rhombohedral ScAlN2 [R3m, No. 160], biaxially strained by +3% in the (0001) plane
functional: BEEF-vdW
remark: without LO-TO splitting
ω_max(Γ): 657 1/cm

IrPS [P213]
functional: PBE0-1/3
calculated band gap: 4.16 eV

monoclinic Cs2RbTlF4 [P2/m, No. 10]
functional: WC
remark: doubtful
orientationally averaged effective hole mass (harmonic average): 1.609 m₀

rhombohedral Ga2In2AlN5 [R-3m, No. 166]
functional: HSE
E_f: -0.09 eV per atom

Ga5AlP4Sb2 [Pmm2]
functional: GGA-PBEsol
longitudinal wave velocity of the polycrystalline aggregate: 5.327 km s⁻¹
speed of sound (shear waves, polycrystal): 3.070 km s⁻¹
Θ_D (elastic): 358.4 K

trigonal Mg2SiO4 [P-3m1, No. 164], biaxially strained by +1% in the (0001) plane
functional: GW (G₀W₀@r2SCAN)
calculated smallest valence-to-conduction band gap at the same k-point: 7.747 eV
measured: unstrained Mg2SiO4 (forsterite, Pnma): band gap 8.7 eV (300 K, normal-incidence specular reflectance)

orthorhombic Sc2Se2Te [Immm, No. 71], (100) in-plane biaxial strain of +1.5%, no out-of-plane cell relaxation
functional: HSE12
calculated band gap: 1.79 eV

YHfB4 [P6/mmm]
functional: HSE
N(E) within ~0.2 eV of E_F: 0.182 states/eV per atom
shear modulus (VRH average): 220.6 GPa
isotropic Young's modulus in the Voigt–Reuss–Hill (VRH) scheme: 491.2 GPa
elastic stiffness constant C11: 526.9 GPa
elastic stiffness constant C12: 40.32 GPa
elastic stiffness constant C13: 86.55 GPa

AlBN2 [Pmn21], -1.5% biaxial strain in the (001) plane, other dimensions held
functional: DD-PBE0
calculated band gap: 6.13 eV

orthorhombic Mg2NiO3 [Immm, No. 71], uniaxial [100] strain of -1.5%, laterally clamped
functional: OFR2
net magnetization: 0.00 μB per atom

monoclinic Sr2SBr2 [C2/m, No. 12]
functional: r2SCAN+D3(BJ)
largest normal-mode wavenumber at the simulation cell's Brillouin-zone center: 233.4 1/cm

chalcopyrite AgGaS2, uniaxially strained by +0.75% along [001]
functional: HSE
remark: without LO-TO splitting
ω_max(Γ): 360 1/cm
measured: unstrained AgGaS2 (I-42d): highest zone-centre phonon 368 cm⁻¹ (a transverse E mode)

cubic Rb3TeF [Pm-3m, No. 221], biaxially strained by +2% in the (001) plane
functional: HSE
lowest q = 0 optical phonon frequency ν_opt (minus sign if imaginary): 41.92 1/cm

cubic MgScPtCu [F-43m, No. 216]
functional: HSE
N(E) within ~0.2 eV of E_F: 0.465 states/eV per atom
average v_F: 7.537 10⁵ m/s

half-Heusler TiPtGe [F-43m, No. 216]
functional: r2SCAN-L
V/N: 17.7 Å^3/atom

rock-salt AlN, biaxially strained by -0.5% in the (001) plane
functional: GGA-PBEsol
V/N: 8.2 Å^3/atom
measured: unstrained AlN (P63mc): volume 10.43 Å³/atom (diffraction)

rock-salt HfN, uniaxially strained by +1.2% along [111]
functional: LDA (VWN)
calculated band gap: 0.00 eV
measured: unstrained HfN (Fm-3m): band gap 0 eV (a metal, no gap)

Ti3Mo3Ge2Si [P-62m]
functional: LDA
lowest q = 0 optical phonon frequency ν_opt (minus sign if imaginary): 125.8 1/cm

trigonal Mg5ZnS2Te4 [P3m1, No. 156]
functional: r²SCAN
remark: without LO-TO splitting
ω_max(Γ): 374 1/cm

orthorhombic Hg2Zn3S4Se [Imm2, No. 44]
functional: LDA
V/N: 21.5 Å^3/atom

Ti3C2Sn MAX phase [P63/mmc]
functional: HISS
N(E) within ~0.4 eV of E_F: 0.241 states/eV per atom

Ag2ZnSiSe4 [I-42m], on the lattice of Ag2ZnSiS4
functional: HSE
calculated smallest valence-to-conduction band gap at the same k-point: 1.972 eV

tetragonal AgZn2GaTe4 [I-42m, No. 121]
functional: SG4
orientationally averaged effective hole mass (harmonic average): 0.176 m₀
shear modulus (VRH average): 20.02 GPa
isotropic Young's modulus in the Voigt–Reuss–Hill (VRH) scheme: 52.95 GPa
elastic stiffness constant C11: 67.43 GPa
elastic stiffness constant C12: 41.31 GPa

tetragonal MoRh2Si [P4/mmm, No. 123]
functional: r²SCAN
calculated band gap: 0.00 eV

tetragonal Mg3BN3 [P4/mmm, No. 123], external pressure of 10 GPa
functional: LDA
bulk modulus B: 169 GPa

cubic PtGe2 [Fm-3m, No. 225], constrained to the PtSn2 lattice
functional: HSE
remark: without LO-TO splitting
ω_max(Γ): 88 1/cm

ZnSnSeO6 [P312]
functional: v2-sregTM
remark: doubtful
orientationally averaged effective hole mass (harmonic average): 3.646 m₀

InGa4P5 [Imm2]
functional: PET-MAD-S 1.6+D3(BJ) (machine-learned potential)
E_f: -0.48 eV per atom

Rb2PdSSe [Imm2]
functional: LDA
calculated smallest valence-to-conduction band gap at the same k-point: 1.490 eV

orthorhombic YAgTe2 [Pmm2, No. 25]
functional: rSCAN
remark: doubtful: the gap is so narrow that the bands may be crossed or inverted
calculated band gap: 0.09 eV

tetragonal Ga2BiSb [P-4m2, No. 115]
functional: LDA
enthalpy of mixing ΔH_mix from the F-43m end members GaSb and GaBi: 6.298 meV/atom

MgTe [R-3m], -1% uniaxial strain along [11-20]
functional: HSE06+D3
calculated band gap: 2.84 eV
measured: unstrained MgTe (zincblende, F-43m): band gap 3.4 eV (direct, low temperature)